Simulation summary

1. Al2HgS4(210) surface [No. 227]: r2SCAN specific surface energy 0.55 J/m2
2. TlCl [Pm-3m]: an optimally tuned hybrid with spin-orbit coupling calculated VBM–CBM gap 2.87 eV; vs measured: band gap 3.2 eV (single crystal, luminescence excitation spectra)